{"formula": "In4TeSSe2", "case": "sheet", "xc": "HSE06@PBE", "remark": "doubtful", "electron affinity [eV]": 4.18}
{"formula": "Al4TeSeS2", "sg": "P3m1", "xc": "SevenNet-0+D3(BJ) (machine-learned potential)", "bulk modulus B0 [GPa]": 26}
{"formula": "zincblende AlSb", "xc": "DFT-PBEsol", "volume [Å3/atom]": 29.1, "observed": "volume = 28.86 Å³/atom (diffraction)"}
{"formula": "SnO", "sg": "No. 36", "case": "under 1 GPa pressure", "xc": "PET-OMat-S+D3(BJ) (machine-learned potential)", "volume [Å3/atom]": 16.5, "observed": "SnO (Cmc21) at ambient pressure: volume = 19.88 Å³/atom (diffraction)"}
{"formula": "WVSeTe₃", "sg": "No. 156", "xc": "rev-vdW-DF2", "E_form [eV per atom]": -0.28}
{"formula": "bcc Au", "xc": "DFT-PBEsol", "density [g/cc]": 18.89, "avg. NN distance rNN [Å]": 2.823, "a-axis lattice constant [Å]": 3.260, "average of the 8 shortest interatomic distances from the Au site [Å]": 2.823, "observed": "Au (Fm-3m): density = 19.3 g/cm³ (pure)"}
{"formula": "TiNbMo₂", "sg": "No. 44", "xc": "RPBE", "density of states N(E) averaged over approximately EF ± 0.2 eV [states/eV per atom]": 0.912, "Fermi-surface average of vF [10⁵ m/s]": 4.105}
{"formula": "NbMo3S6Se2", "sg": "P3m1", "xc": "r2SCAN+D3(BJ)-ATM", "calculated band gap Eg [eV]": 0.00}
{"formula": "In₂S", "sg": "No. 224", "xc": "PET-MAD-S 1.6 (machine-learned potential)", "lowest zone-center optical phonon frequency (negative if imaginary) [1/cm]": -104.3}
{"formula": "SnSSe", "sg": "No. 156", "case": "+2.4% axial strain in the [1-100] direction", "xc": "PBE+D3(BJ)", "volume [Å3/atom]": 24.2}
{"formula": "TaCr₅N₆", "sg": "No. 8", "xc": "DFT-PBE", "density of states N(E) averaged over approximately EF ± 0.4 eV [states/eV per atom]": 0.636, "spin polarisation of the electronic states near the Fermi level [%]": 4.79, "largest local spin magnetic moment μ_spin [μB]": 0.597}
{"formula": "delta′-Ti₂N", "case": "(001) biaxial strain, ε = +1.5%", "xc": "PET-OMat-S (machine-learned potential)", "strain energy [meV per atom]": 7.847, "average in-plane stress (tensile positive) [GPa]": 6.246}
{"formula": "CsRb", "sg": "No. 123", "case": "(100) biaxial strain, ε = +3%", "xc": "PW91", "density of states N(E) averaged over approximately EF ± 0.2 eV [states/eV per atom]": 0.999, "Fermi-surface average of vF [10⁵ m/s]": 4.633, "strain energy [meV per atom]": 2.738, "average in-plane stress (tensile positive) [GPa]": 0.147}
{"formula": "ZnSiO3", "sg": "Imm2", "case": "+1% biaxial strain in the (010) plane", "xc": "PBEsol+D3", "me* [m0]": 0.32}
{"formula": "WMo3S4Te4", "sg": "Pm", "case": "+1.5% biaxial strain in the (001) plane, other dimensions held", "xc": "DFT (LDA)", "density of states N(E) averaged over approximately EF ± 0.4 eV [states/eV per atom]": 0.374}
{"formula": "Mo₂Pt₃Pd", "sg": "No. 25", "case": "(001) biaxial strain, ε = +1%", "xc": "DFT-PBE", "density of states N(E) averaged over approximately EF ± 0.2 eV [states/eV per atom]": 0.636}
{"formula": "β-quartz SiO₂", "xc": "PBE0", "calculated direct band gap [eV]": 8.200, "observed": "SiO2 (P42/mnm): optical gap = 8.75 eV (single crystal, 290 K, optical absorption threshold)"}
{"formula": "Ir₃Pd", "sg": "No. 221", "xc": "DFT (LDA)", "bulk modulus B0 [GPa]": 359}
{"formula": "BaSnO₃", "sg": "No. 74", "xc": "DFT-PBE", "a-axis lattice constant [Å]": 5.910, "lattice constant b [Å]": 8.358, "lattice parameter c [Å]": 5.910, "density [g/cc]": 6.918, "avg. NN distance rNN [Å]": 2.259, "observed": "BaSnO3 (cubic, Pm-3m): density = 7.23 g/cm³ (calculated from lattice constant)"}
{"formula": "Sn₃S₂Se₄", "sg": "No. 146", "case": "under 2 GPa pressure", "xc": "PBE+D3(BJ)", "remark": "doubtful", "static relative permittivity": 21.7}
{"formula": "Hf₃SnO₈", "sg": "No. 38", "case": "-0.75% axial strain in the [001] direction", "xc": "DFT-PBE", "a-axis lattice constant [Å]": 3.576, "lattice constant b [Å]": 7.240, "lattice parameter c [Å]": 10.54, "density [g/cc]": 9.517, "avg. NN distance rNN [Å]": 2.052, "shortest Sn–X distance (X in the first shell) [Å]": 2.051}
{"formula": "YMo₄N₅", "sg": "No. 123", "xc": "DFT-PBE", "density of states N(E) averaged over approximately EF ± 0.2 eV [states/eV per atom]": 0.724}
{"formula": "Pb₂SnSe₃", "sg": "No. 164", "xc": "DFT-PBEsol", "volume [Å3/atom]": 28.4}
{"formula": "MgHg3Se4", "sg": "Pm", "xc": "r2SCANh", "calculated direct band gap [eV]": 0.648}